Calculated properties

Compound & Symmetry & Case & measured & Theory & Remark & Result \\
\hline
tetragonal Cs$_{2}$Sn$_{2}$Cl$_{3}$Br$_{3}$ & P4mm & - & CsSnCl1.5Br1.5 (alloy, Pm-3m): band gap 2.26 eV (diffuse reflectance) & HSE06@PBE & - & theoretical direct gap E$_{g}$,dir 1.103 eV \\
orthorhombic tin sulfide (SnS) & Pnma & - & shear modulus 23.11 GPa (polycrystal, 97% dense, ultrasonic speeds), Young's modulus 39.6 GPa (ultrasonic pulse echo), Poisson's ratio 0.37 (ultrasonic pulse echo), longitudinal speed of sound 3715 m/s (ultrasonic pulse echo), transverse speed of sound 1701 m/s, or 1.701 km/s (ultrasonic pulse echo), Debye temperature 300 K (orthorhombic layer, calorimetric, three-dimensional Debye fit over narrow temperature range) & PET-MAD-S 1.6 (machine-learned potential) & - & Hill shear modulus 16.05 GPa; E$_{Hill}$ 39.88 GPa; Poisson's ratio ν$_{H}$ in the Hill approximation 0.242; polycrystalline longitudinal elastic wave velocity v$_{l}$ 3.090 km s⁻¹; polycrystalline transverse sound velocity 1.802 km s⁻¹; elastic-constant Debye temperature T$_{D}$ 202.6 K \\
Pt4SeS7 & - & sheet, +1% biaxial strain in its plane & - & DFT (r2SCAN) & doubtful & CBM depth below vacuum 4.74 eV \\
rhombohedral lead cadmium sulfide (PbCdS$_{2}$) & R$\bar{3}$m & on the lattice of PbCdSe2 & - & PET-OMAD-S (machine-learned potential) & - & stiffness matrix element C44 14.08 GPa; Poisson's ratio ν$_{H}$ in the Hill approximation 0.363; polycrystalline longitudinal elastic wave velocity v$_{l}$ 3.016 km s⁻¹; polycrystalline transverse sound velocity 1.399 km s⁻¹; elastic-constant Debye temperature T$_{D}$ 160.0 K \\
alpha-Si$_{3}$N$_{4}$ & - & - & optical gap 5.6 eV (powder, diffuse reflectance edge) & HSE06@PBE & - & theoretical electronic band gap 6.09 eV \\
monoclinic PtPd$_{5}$Ge$_{2}$Si & Pm & +2% uniaxial strain along [100], other dimensions held & - & PET-OMat-S (machine-learned potential) & - & strain energy per atom 3.312 meV per atom; tension-positive uniaxial stress 3.307 GPa \\
tetragonal lanthanum iron aluminum oxide (La$_{2}$FeAlO$_{6}$) & I4/m & - & - & DFT (PBEsol) & doubtful & magnetic moment 0.10 μB per atom \\
hexagonal Ti$_{3}$C$_{2}$Si & P6$_{3}$/mmc & -0.8% biaxial strain in the (0001) plane & - & DFT (r2SCAN) & - & average DOS within approximately ±0.4 eV of the Fermi level 0.303 states/eV per atom \\
Sn$_{3}$S$_{2}$Se$_{4}$ & - & two-dimensional crystal & - & hybrid DFT (HSE06) & - & theoretical direct gap E$_{g}$,dir 1.602 eV \\
tetragonal barium titanium tin oxide (Ba$_{2}$TiSnO$_{6}$) & P4/mmm & +2.4% biaxial strain in the (001) plane & - & PET-MAD-S 1.6 (machine-learned potential) & - & atomic volume 13.9 Å³ per atom \\
rhombohedral lithium aluminum fluoride (LiAlF$_{4}$) & R$\bar{3}$m & at 2.5 GPa & - & DFT (PBE) & - & atomic volume 9.6 Å³ per atom \\
hexagonal cesium iron cobalt fluoride (Cs$_{3}$FeCo$_{2}$F$_{9}$) & P6$_{3}$/mmc & - & - & PBE+U & - & formation energy per atom -2.67 eV/atom \\
rhombohedral BaTiPCl & R3m & on the lattice of BaHfPCl & - & PW91 & - & average v$_{F}$ 1.167 10⁵ m/s \\
rhombohedral cadmium tin oxide (CdSnO$_{3}$) & R32 & - & - & PBE+D3(BJ) & - & Hill shear modulus 47.95 GPa; E$_{Hill}$ 129.1 GPa; stiffness matrix element C11 230.1 GPa; stiffness matrix element C12 139.3 GPa; stiffness matrix element C13 90.01 GPa \\
monoclinic titanium nickel silicide (TiNiSi$_{4}$) & P2/c & - & - & SCAN & - & average DOS within approximately ±0.4 eV of the Fermi level 0.317 states/eV per atom \\
orthorhombic Pt-Cu compound PtCu$_{5}$ & Pmmm & - & - & DFT (PBE) & - & average DOS within approximately ±0.2 eV of the Fermi level 0.339 states/eV per atom \\
ReTi$_{3}$S$_{5}$Se$_{3}$ & P3m1 & on the lattice of Mo3ReS5Se3 & - & PBE+D3(BJ) & - & magnetic moment 0.04 μB per atom \\
MnP-type PtGe & - & +0.8% biaxial strain in the (001) plane & PtGe (Pnma): a = 5.732, b = 3.701, c = 6.088 Å (diffraction, on the paper's own axes) & DFT (r2SCAN) & - & lattice parameter a 5.823 Å; unit-cell edge length b 3.747 Å; lattice parameter c 6.064 Å; mass density 13.44 g/cm³; mean nearest-neighbour distance 2.487 Å; shortest Ge–X distance (X in the first shell) 2.487 Å \\
TaNbN2 & P-6m2 & -3.6% biaxial strain in the (0001) plane, other dimensions held & - & DFT (r2SCAN) & - & average DOS within approximately ±0.2 eV of the Fermi level 0.048 states/eV per atom \\
rhombohedral Sb$_{2}$STe$_{2}$ & R3m & +2.25% biaxial strain in the (0001) plane, other dimensions held & - & SevenNet-0+D3(BJ) (machine-learned potential) & - & strain energy per atom 7.523 meV per atom; avg. in-plane stress (+ = tension) 1.753 GPa \\
cubic potassium sodium aluminum fluoride (K$_{2}$NaAlF$_{6}$) & Fm$\bar{3}$m & - & volume 13.36 Å³/atom (diffraction) & PET-MAD-S 1.6 (machine-learned potential) & - & atomic volume 13.2 Å³ per atom \\
tetragonal CsPbClBr$_{2}$ & P4/mmm & -4.5% uniaxial strain along [100] & - & DFT (PBE) & - & atomic volume 40.2 Å³ per atom \\
tetragonal Ba-Sn compound Ba$_{3}$Sn$_{2}$ & P4$_{3}$2$_{1}$2 & -1.5% uniaxial strain along [001], other dimensions held & - & PBE+D3(BJ) & doubtful: the k-points may have missed a band edge, or a crossing of bands & CBM effective mass 1.46 m0 \\
monoclinic Co-Ag-Cu compound Co$_{2}$Ag$_{3}$Cu & P2/m & - & - & DFT (r2SCAN) & - & magnetic moment 0.60 μB per atom \\
rhombohedral sodium silver chloride (NaAgCl$_{2}$) & R$\bar{3}$m & - & - & PBE+D3(BJ)+SOC & doubtful & directionally averaged hole effective mass (harmonic mean) 1.769 m0 \\
tetragonal CSi$_{5}$N$_{8}$ & I$\bar{4}$ & - & - & GFN1-xTB (tight binding) & without LO-TO splitting & maximum zone-center phonon frequency (no LO-TO splitting) 829 1/cm \\
orthorhombic hafnium niobium titanium oxide (HfNbTi$_{2}$O$_{8}$) & Pmmm & +1% biaxial strain in the (001) plane & - & DFT (r2SCAN) & - & average DOS within approximately ±0.4 eV of the Fermi level 0.407 states/eV per atom; strain energy per atom 3.746 meV per atom; avg. in-plane stress (+ = tension) 5.534 GPa \\
hexagonal B$_{2}$NAs & P$\bar{6}$m2 & - & - & rev-vdW-DF2 & without LO-TO splitting & maximum zone-center phonon frequency (no LO-TO splitting) 1190 1/cm \\
wurtzite SiGe & P63mc & +1.2% uniaxial strain along [11-20] & - & DFT (PBEsol) & - & atomic volume 21.4 Å³ per atom \\
defect chalcopyrite CdGa$_{2}$Te$_{4}$ & - & -1% biaxial strain in the (100) plane & - & PW91 & - & CBM effective mass 0.12 m0 \\
tetragonal cesium potassium magnesium selenide (CsKMgSe$_{2}$) & P$\bar{4}$m2 & at 1.5 GPa & - & GW (G₀W₀@PBE) & - & theoretical direct gap E$_{g}$,dir 3.232 eV \\
BaGe & Cmcm & +2% uniaxial strain along [001] & - & DFT (PBE) & doubtful: it includes the strain energy of another functional's geometry & strain energy per atom -2.972 meV per atom \\